Simulation summary

When YScGe2O7 [C2] is calculated with LDA, the calculated minimum vertical band gap is 4.056 eV.

We ran PBEsol0 on the magnesium gallium bismuth oxide Mg2GaBiO6 [R3] (biaxially strained by -1.5% in the (10-10) plane) and found that its calculated minimum vertical band gap is 3.929 eV, its strain energy is 5.057 meV per atom and its ⟨σ∥⟩ (tension positive) is -4.935 GPa.

We ran HSE on GeBi2Te4 [R-3m] (lattice parameters set to SnBi2Te4 values) and found that its calculated minimum vertical band gap is 1.156 eV. As measured, unstrained GeBi2Te4 (R-3m) has a band gap of 0.18 eV.

We ran HSE on MgHg3S4 [P3m1] and found that its calculated minimum vertical band gap is 0.986 eV.

We ran GW (G₀W₀@HSE06) on Al3InS6 [R3] and found that its calculated minimum vertical band gap is 3.753 eV.

We ran HSE on Y2In2GaN5 [R-3m] (-0.75% biaxial strain in the (10-10) plane) and found that its calculated minimum vertical band gap is 2.507 eV, its strain energy is 1.310 meV per atom and its ⟨σ∥⟩ (tension positive) is -2.295 GPa.

When In3Ga5Se5S3 [P3m1] is calculated with HSE06+D3(BJ), the calculated minimum vertical band gap is 1.629 eV and the reciprocal of the direction-averaged inverse hole effective mass is 0.347 m0.

We ran B1WC on KSbS2 [C2/c] and found that its calculated minimum vertical band gap is 2.468 eV. Experimentally, it has a band gap of 1.67 eV (polycrystal, 300 K, database entry flagged as not calculated).

We ran TASK on the scandium vanadium oxide ScVO4 [P2/c] (pressurized to 6 GPa) and found that its calculated minimum vertical band gap is 2.708 eV. Experiment gives ScVO4 (I41/amd) at ambient pressure an optical gap of 3.49 eV (77 K, lowest band of the luminescence excitation spectrum).

When B5P3Sb2 [R3m] (+3% (0001) biaxial strain, out-of-plane dimension fixed) is calculated with HSEsol, the calculated minimum vertical band gap is 1.491 eV.

When the strontium vanadium oxide Sr3V2O8 [R-3m] (biaxially strained by -1.5% in the (10-10) plane) is calculated with r²SCAN, the calculated minimum vertical band gap is 4.267 eV. When unstrained Sr3V2O8 (rhombohedral, R-3m) is measured, the optical gap is 3.85 eV (fundamental absorption boundary, optical absorption).

We ran r2SCANh on the strontium bismuth tin oxide SrBi2SnO6 [R3] (pressurized to 4 GPa) and found that its calculated minimum vertical band gap is 4.075 eV.

When NaLi2AgI4 [I-42m] (-3% uniaxial strain along [110]) is calculated with TPSSh, the calculated minimum vertical band gap is 4.071 eV.

We ran HSE03 on LaZnPO [R-3m] (uniaxial strain ∥ [11-20]: -4.5%) and found that its calculated minimum vertical band gap is 1.721 eV, its strain energy is 18.47 meV per atom and its uniaxial tensile stress (negative in compression) is -7.117 GPa. Experiment gives unstrained LaZnPO (P4/nmm) a band gap of 1.5 eV (approximate).

When HfTi2SiO8 [Cmm2] (pressurized to 1.5 GPa) is calculated with HLE17, the calculated minimum vertical band gap is 1.967 eV.

When Na2TlInF6 [R3] (+4.5% shear strain between [0001] and [11-20]) is calculated with CAM-B3LYP, the calculated minimum vertical band gap is 8.447 eV.

We ran r²SCAN on Al5P4Sb [Cm] and found that its calculated minimum vertical band gap is 1.103 eV.

We ran DD-r2SCANH on the indium aluminum antimonide In3Al2Sb5 [R3m] and found that its calculated minimum vertical band gap is 0.910 eV.

When zinc-blende BP [F-43m] (-3.6% (111) biaxial strain, out-of-plane dimension fixed) is calculated with WC, the calculated minimum vertical band gap is 2.902 eV. Experimentally, BP (F-43m) has a smallest direct gap of 4.25 eV (film, photo- and electroreflectance).

When K2Sn2Se5O [P1] is calculated with AK13, the calculated minimum vertical band gap is 2.021 eV.

We ran HISS on CsRb2NbSe3Te [Cm] (uniaxial strain ∥ [010]: +2%) and found that its calculated minimum vertical band gap is 2.931 eV, its strain energy is 0.663 meV per atom and its uniaxial tensile stress (negative in compression) is 0.260 GPa.

We ran LDA on the sodium mercury gallium sulfide NaHg2GaS4 [I-42m] (lattice parameters set to AgHg2GaS4 values) and found that its calculated minimum vertical band gap is 0.914 eV.

We ran mBEEF on the indium oxide InO [I4/mmm] (pressurized to 4 GPa) and found that its calculated minimum vertical band gap is 1.212 eV.

When the tantalum cobalt silicide TaCoSi [F-43m] is calculated with DD-RSH-CAM, the calculated minimum vertical band gap is 1.763 eV.